Simulation summary

Rb3BiO4 (space group R3c)
functional: r2SCAN
density: 4.97 g/cm³
energy above competing phases: 44 meV/atom
cohesive energy: 3.34 eV/atom

AlRbO2 (space group Fd-3m)
functional: r2SCAN
energy of formation: -2.75 eV per atom

Li2SrNb2O7 (space group Cmcm)
functional: r2SCAN
energy of formation: -2.92 eV per atom

ZnHg2S3 (space group Cmc2_1)
functional: G₀W₀@r2SCAN, before the exciton
theoretical band gap by G0W0, before the exciton: 1.27 eV

GaLa2P(111) surface (space group Cmcm)
functional: r2SCAN
surface energy: 0.77 J/m²

Ag2O3 (space group Fdd2)
functional: HSE06
net moment: 0.00 μB per atom

NiBaO3 (space group P6_3cm), temperature: 300
functional: r2SCAN+U
lattice thermal conductivity in its best direction at 300 K by the Boltzmann equation in r2SCAN+U: 38.22 W/(m K)
mean lattice thermal conductivity with one isotope of each element at 300 K by the Boltzmann equation in r2SCAN+U: 15.89 W/(m K)
share of the heat-carrying phonons' scattering that is by four-phonon collisions at 300 K by the Boltzmann equation in r2SCAN+U: 12.6 %
free path beyond which half of the heat is carried at 300 K by the Boltzmann equation in r2SCAN+U: 19.3 nm
lattice thermal conductivity along a at 300 K by the Boltzmann equation in r2SCAN+U: 2.68 W/(m K)
lattice thermal conductivity along b at 300 K by the Boltzmann equation in r2SCAN+U: 2.68 W/(m K)

OsNiLa (space group Imma)
functional: r2SCAN
density: 12.00 g/cm³
energy above competing phases: 0 meV/atom
cohesive energy: 5.77 eV/atom
states at Fermi level: 0.66 per eV per atom

CoSrBaN2 (space group C2/m)
functional: Boltzmann equation in r2SCAN
share of the lattice thermal conductivity that is tunnelling between modes in r2SCAN at 300 K: 4.71 %
mean width of the phonons, as a share of their frequency, in r2SCAN at 300 K: 2.8 %

Ga2Ta4C (space group C2/m)
functional: r2SCAN
energy of formation: -0.38 eV per atom

Sn2TiO4 (space group P4_2/mbc)
functional: r2SCAN+rVV10
density: 5.47 g/cm³
energy above competing phases: 28 meV/atom
cohesive energy: 5.58 eV/atom

Ta2BC (space group Cmcm)
functional: r2SCAN
volume: 11.3 Å³ per atom

Ba3V2O3S4 (space group P63)
functional: r2SCAN+rVV10
density: 4.35 g/cm³
energy above competing phases: -23 meV/atom
cohesive energy: 5.56 eV/atom

CuKTe (space group P6_3/mmc)
functional: r2SCAN, of the electrons alone, at long wavelengths
birefringence: 0.824
refractive index: 2.553

TaMnCu6Te8 (space group F-43m)
functional: r2SCAN
density: 6.53 g/cm³
energy above competing phases: 23 meV/atom
cohesive energy: 3.54 eV/atom

In2SiO5 (space group C2/c)
functional: HSE06
theoretical least direct gap: 3.55 eV
theoretical band gap with spin-orbit coupling: 3.52 eV
density: 5.62 g/cm³
energy above competing phases: 16 meV/atom

Ta2HfC3 (space group Immm)
functional: r2SCAN
energy of formation: -0.84 eV per atom

InCdAsS (space group R3m)
functional: Boltzmann equation in r2SCAN+rVV10
share of the lattice thermal conductivity that is tunnelling between modes at 300 K by the Boltzmann equation in r2SCAN: 0.53 %
ratio of the best direction's lattice thermal conductivity to the worst's at 300 K by the Boltzmann equation in r2SCAN: 1.05
lattice thermal conductivity in its worst direction at 300 K by the Boltzmann equation in r2SCAN: 12.32 W/(m K)
mean width of the phonons, as a share of their frequency, at 300 K by the Boltzmann equation in r2SCAN: 1.08 %
mean lattice thermal conductivity at 300 K by the Boltzmann equation in r2SCAN: 12.69 W/(m K)

Ga3CoSc (space group Pm-3m)
functional: r2SCAN
net moment: 0.06 μB per atom

Fe3MnTa2(20-21) surface (space group P6_3/mmc)
functional: r2SCAN
surface energy: 2.80 J/m²

FeCu2GeSe4(001) surface (space group I-42m)
functional: r2SCAN
remark: may be polar
surface energy: 0.78 J/m²

VPrO3 (space group P2_1/c)
functional: r2SCAN+U
volume: 12.0 Å³ per atom
measured: VPrO3 (Pm-3m): volume 11.77 Å³/atom (diffraction)

Zr5HfC5 (space group C2/m), gap: HSE06, wavelength: 248, period: 100, width: 30, height: 150
functional: an index that was given by hand
remark: with an index that was given by hand
wire-grid extinction ratio at 248 nm: 39.6 dB
wire-grid transmittance at 248 nm: 42 %
film's refractive index n at 248 nm: 2.59
film's extinction coefficient k at 248 nm: 1.93

SnZnZr6 (space group Pm-3)
functional: the bands' velocities (r2SCAN, with PBEsol's spin-orbit correction)
plasma energy in r2SCAN: 3.37 eV